Computed values

Task: estimate the PBEsol result for the point defect I_S (3-fold site) in Cr2Ag2SiS6 (C2/m) (on 1 of 18 sublattice sites) (remark: not the ground state).
Answer: energy of substitution 0.43 eV

Q: What does PBEsol give for TaCoNiSi3 (R3m)?
A: The single-crystal elastic constant C33 is 333.6 GPa, the single-crystal elastic constant C44 is 75.33 GPa, the Poisson's ratio ν_H in the Hill approximation is 0.298, the polycrystalline P-wave velocity is 6.324 km s⁻¹, the v_t (polycrystal) is 3.394 km s⁻¹ and the Debye temperature (elastic) is 470.3 K.

Task: estimate the r2SCAN-L result for a neutral N vacancy (next to 6 Ta) in Ta5Nb3C2N2 (P3m1) (48-atom cell, from the pure elements) (remark: doubtful: it includes the strain energy of another functional's geometry).
Answer: E_form 3.15 eV

Q: What does PBEsol give for the point defect Co_Ni× (next to 4 Co and 8 Ni) in Ni3PtCo (I4mm) (vs. pure elements, 25 atoms/cell)?
A: The E_form is -0.07 eV.

Task: estimate the HSE06 result for TlMnAsI6 (P312).
Answer: largest atomic spin magnetic moment 4.498 Bohr magnetons

Q: What does PBEsol give for MoCo3Si3Ge (P1)?
A: The theoretical VBM–CBM gap is 0.00 eV.

Task: estimate the rev-vdW-DF2 result for the point defect Bi_Zr in ZrCo2Si2 (I4/mmm) (on 1 of 5 sublattice sites).
Answer: energy of substitution 4.94 eV

Task: estimate the PBEsol result for In3Pd2Mg2 (C2/m).
Answer: atomic volume 20.0 Å³/atom

Task: estimate the r²SCAN result for a (010) slab of SnPb3SSe3 (Cm) (8.5 Å slab).
Answer: electron affinity 3.32 eV

Q: What does PBEsol give for a film, in (101) orientation, of CrW2 (parent-cubic {310} orientation, thickness of about 12 Å, with replacement of the outermost tungsten by manganese) (remark: doubtful)?
A: The theoretical VBM–CBM gap is 0.00 eV.

Task: estimate the PET-OMat-S (machine-learned potential) result for Ni2B (Pnma).
Answer: B_0 252 GPa
Experimentally, Ni2B (I4/mcm) has a bulk modulus of 236.8 GPa (powder, high-pressure X-ray diffraction).

Q: What does PBEsol give for the point defect C_i× in WTa7C4 (Pm) (24-atom host supercell)?
A: The density of states within about 0.4 eV of the Fermi energy is 0.325 states/eV per atom.